First-principles data

Within vdW-DF-C09, C1 N2 Se1 Sr6 [P4/mmm, No. 123] is found to have a calculated band gap of 0.0 eV. When unstrained MgS (Fm-3m) is measured, the refractive index is 2.268 (at 589 nm, 298 K). When unstrained MgS (rock salt, Fm-3m) is measured, the electronic permittivity is 5.1. Within DFT-PBEsol, rock salt magnesium monosulfide [Fm-3m, No. 225] (+1% biaxial strain in the (001) plane) is found to have a lowest optical phonon frequency at Γ (imaginary shown as negative) of 220.7 1/cm, a ⟨ε_∞⟩ of 5.536, a directionally averaged long-wavelength refractive index of 2.353 and a n_e − n_o of -0.008. Nb1 O8 Sc1 Si2 [I-4m2, No. 119] was studied in DFT-HSE06, where its calculated minimum vertical band gap equals 4.638 eV. Experimentally, Ge2 N2 O1 (Cmc21) has a = 9.312, b = 5.755, c = 5.105 Å (diffraction, on the paper's own axes). Within DFT-PBEsol, Ge2 N2 O1 [Cmc21, No. 36] is found to have a calculated density of 4.501 g cm⁻³, an a-axis lattice constant of 9.375 Å, a unit cell dimension b of 5.795 Å and a length of lattice vector c of 5.141 Å.